Q: What does PBEsol give for Fe5B2Si [I4/mcm] (at 6 GPa)?
A: The volume is 9.2 Å³/atom.

Task: estimate the r²SCAN result for BAl3P4 [Amm2].
Answer: volume 18.2 Å³/atom

Task: estimate the PBEsol result for AgPt [R-3m] (at 7.5 GPa).
Answer: volume 15.1 Å³/atom

Task: estimate the LDA result for copper cadmium tin selenide [Pmm2].
Answer: volume 24.0 Å³/atom
As measured, Cu2CdSnSe4 (I-42m) has a volume of 24.26 Å³/atom (diffraction).

Q: What does PBEsol give for GaFe4V3 [Pmmm]?
A: The volume is 11.4 Å³/atom.

Q: What does PBEsol give for CdSnO3 [R-3c] (-2% biaxial strain in the (0001) plane)?
A: The volume is 12.2 Å³/atom.

Q: What does PET-OMat-S+D3(BJ) (machine-learned potential) give for kesterite Cu2ZnSnSe4 [I-4]?
A: The volume is 22.9 Å³/atom.
In the lab, Cu2ZnSnSe4 (I-42m) shows a volume of 22.93 Å³/atom (diffraction).

Q: What does PBEsol give for AgSr5 [P4/mmm] (-1% biaxial strain in the (100) plane)?
A: The volume is 42.6 Å³/atom.

Q: What does r²SCAN give for GaHgTiMg [Pmmm]?
A: The volume is 17.7 Å³/atom.

Task: estimate the r2SCAN+D3(BJ) result for C4H5N3O2 [P1] (at 6 GPa).
Answer: volume 7.6 Å³/atom
Measurements on C4H5N3O2 (P1) at ambient pressure find a volume of 9.69 Å³/atom (105 K, diffraction).

Task: estimate the r²SCAN result for Sn2Ge5Se3Te4 [Cm] (+3% biaxial strain in the (100) plane).
Answer: volume 30.0 Å³/atom

Task: estimate the PBEsol result for Ga2Y3Mg [P4/mmm].
Answer: volume 23.3 Å³/atom

Q: What does r²SCAN give for Nb6AlSb [Pm-3]?
A: The volume is 18.0 Å³/atom.

Task: estimate the r²SCAN result for SnCdCu2SeTe3 [P1].
Answer: volume 28.8 Å³/atom

Task: estimate the PET-MAD-S 1.6 (machine-learned potential) result for GaIn5N5As [Cm] (+1% biaxial strain in the (001) plane).
Answer: volume 16.6 Å³/atom

Task: estimate the PET-OMat-S (machine-learned potential) result for YCr2Si2 [I4/mmm].
Answer: volume 16.1 Å³/atom

Q: What does PET-OMAD-S (machine-learned potential) give for Co2TiHfB6 [C2/m] (at 5 GPa)?
A: The volume is 8.3 Å³/atom.

Q: What does HSE06 give for AgGaTe2 [I-42d] (at 1 GPa)?
A: The volume is 30.2 Å³/atom.
As measured, AgGaTe2 (I-42d) at ambient pressure has a volume of 29.51 Å³/atom (diffraction).

Task: estimate the r²SCAN result for Ta2TiZrN4 [Pmm2] (-1% biaxial strain in the (001) plane).
Answer: volume 10.6 Å³/atom

Task: estimate the r2SCAN+rVV10 result for CBr3F3Ge [C2/m] (at 1 GPa).
Answer: volume 21.7 Å³/atom

Task: estimate the PBEsol result for BaIn [P-1].
Answer: volume 36.1 Å³/atom

Task: estimate the r2SCAN+rVV10 result for CsCl-type AlIr (-0.75% biaxial strain in the (111) plane).
Answer: volume 13.2 Å³/atom

Q: What does r²SCAN give for V2Ta [Cmmm] (+0.8% uniaxial strain along [100])?
A: The volume is 15.0 Å³/atom.
In the lab, unstrained V2Ta (Fd-3m) shows a volume of 15.29 Å³/atom (diffraction).

Task: estimate the PET-OMat-S (machine-learned potential) result for IrTiO3 [R3c].
Answer: volume 11.0 Å³/atom